At the DFT (r2SCAN) level, Y2Si2O7 (Fd-3m, #227) (temperature: 300) shows a κL,c(300 K) from DFT (r2SCAN) + phonon BTE of 7.80 W m⁻¹ K⁻¹. In the lab, Y2Si2O7 (C2/m) shows a thermal conductivity of 5.4 W/(m K) (295 K).
According to r2SCAN+rVV10, chalcopyrite AgGaTe2 (temperature: 300) has a κL,c(300 K) from DFT (r2SCAN) + phonon BTE of 1.51 W m⁻¹ K⁻¹. In the lab, it shows a thermal conductivity of 1 W/(m K) (chalcopyrite, 300 K).
According to DFT (r2SCAN), TlAgZn2As2S6 (I222, #23) (temperature: 300) has a κL,c(300 K) from DFT (r2SCAN) + phonon BTE of 0.54 W m⁻¹ K⁻¹.
According to r2SCAN+rVV10, ordered W0.5Mo0.5S2 (P-6m2, #187) (temperature: 300) has a κL,c(300 K) from DFT (r2SCAN) + phonon BTE of 1.79 W m⁻¹ K⁻¹ and a ΔκL/κL from natural to isotopically pure composition (r2SCAN+vdW, 300 K) of 27.7 %.
According to r2SCAN+rVV10, BHSe (P6_3mc, #186) (temperature: 300, grain: 20) has a κL,c(300 K) from DFT (r2SCAN) + phonon BTE of 1.82 W m⁻¹ K⁻¹.
According to DFT (r2SCAN), Rb2BaPb2UO9 (P-3c1, #165) (temperature: 300) has a κL,c(300 K) from DFT (r2SCAN) + phonon BTE of 3.08 W m⁻¹ K⁻¹.
At the DFT (r2SCAN) level, AgCuB2Se4 (I-4, #82) (temperature: 300) shows a κL,c(300 K) from DFT (r2SCAN) + phonon BTE of 1.77 W m⁻¹ K⁻¹.
According to DFT (r2SCAN), rutile SnO2 (temperature: 300) has a κL,c(300 K) from DFT (r2SCAN) + phonon BTE of 59.81 W m⁻¹ K⁻¹. Experimentally, SnO2 (P42/mnm) has a thermal conductivity of 98 W/(m K) (along c, 300 K).
According to DFT (r2SCAN), Ba4Y3AgAl4O15 (P3m1, #156) (temperature: 300) has a κL,c(300 K) from DFT (r2SCAN) + phonon BTE of 1.39 W m⁻¹ K⁻¹.
At the DFT (r2SCAN) level, TlGaSi7Te12 (P1, #1) (temperature: 300) shows a κL,c(300 K) from DFT (r2SCAN) + phonon BTE of 0.33 W m⁻¹ K⁻¹.
At the DFT (r2SCAN) level, ordered BeSn0.5Ge0.5P2 (I-4, #82) (temperature: 300) shows a κL,c(300 K) from DFT (r2SCAN) + phonon BTE of 35.73 W m⁻¹ K⁻¹ and a r2SCAN isotope effect P = (κ_pure − κ_nat)/κ_nat on the lattice thermal conductivity at 300 K of 19.1 %.
At the DFT (r2SCAN) level, Rb4Zn6Ga4SnSb12 (I-43m) (temperature: 300) shows a κL,c(300 K) from DFT (r2SCAN) + phonon BTE of 2.12 W m⁻¹ K⁻¹.
At the r2SCAN+rVV10 level, CdBe4Te5 (P-4m2, #115) (temperature: 300) shows a κL,c(300 K) from DFT (r2SCAN) + phonon BTE of 4.08 W m⁻¹ K⁻¹.
According to DFT (r2SCAN), chalcopyrite Ga0.5Al0.5N (temperature: 300) has a κL,c(300 K) from DFT (r2SCAN) + phonon BTE of 106.50 W m⁻¹ K⁻¹ and a r2SCAN isotope effect P = (κ_pure − κ_nat)/κ_nat on the lattice thermal conductivity at 300 K of 5.0 %.
According to DFT (r2SCAN), Ca3Hg3Sb4 (I-43d, #220) (temperature: 300) has a κL,c(300 K) from DFT (r2SCAN) + phonon BTE of 0.26 W m⁻¹ K⁻¹.
According to DFT (r2SCAN), CaGaAl3ON4 (R3m) (temperature: 300) has a κL,c(300 K) from DFT (r2SCAN) + phonon BTE of 25.14 W m⁻¹ K⁻¹.
According to DFT (r2SCAN), ordered CdSe0.25S0.75 (P-43m, #215) (temperature: 300, grain: 50) has a κL,c(300 K) from DFT (r2SCAN) + phonon BTE of 8.83 W m⁻¹ K⁻¹ and a κL/κL,bulk for a grain size of 50 nm (r2SCAN, 300 K) of 32 %.
According to DFT (r2SCAN), calcite-type ScBO3 (temperature: 300) has a κL,c(300 K) from DFT (r2SCAN) + phonon BTE of 17.13 W m⁻¹ K⁻¹ and a ratio of lattice thermal conductivity to coefficient of linear thermal expansion at 300 K (r2SCAN) of 3.61 MW/m. Measurements on it find a thermal conductivity of 23 W/(m K) (along c, 300 K, absolute steady-state longitudinal heat flow).
At the DFT (r2SCAN) level, LiAgCdSnSe4 (I-4, #82) (temperature: 300) shows a κL,c(300 K) from DFT (r2SCAN) + phonon BTE of 1.12 W m⁻¹ K⁻¹.
At the r2SCAN+rVV10 level, ZnPo (F-43m) (temperature: 300) shows a κL,c(300 K) from DFT (r2SCAN) + phonon BTE of 10.84 W m⁻¹ K⁻¹.
According to r2SCAN+rVV10, CuCdAl3Sb2Te3 (Imm2, #44) (temperature: 300) has a κL,c(300 K) from DFT (r2SCAN) + phonon BTE of 2.23 W m⁻¹ K⁻¹.
According to r2SCAN+rVV10, Ag2BeGeTe4 (I-4) (temperature: 300) has a κL,c(300 K) from DFT (r2SCAN) + phonon BTE of 1.34 W m⁻¹ K⁻¹.
According to DFT (r2SCAN), HfGeO4 (I41/a) (temperature: 300) has a κL,c(300 K) from DFT (r2SCAN) + phonon BTE of 9.61 W m⁻¹ K⁻¹.
At the DFT (r2SCAN) level, chalcopyrite MgSiN2 (I-42d) (temperature: 300, grain: 20) shows a κL,c(300 K) from DFT (r2SCAN) + phonon BTE of 58.51 W m⁻¹ K⁻¹. As measured, MgSiN2 (Pna21) has a thermal conductivity of 23 W/(m K) (polycrystal, 300 K).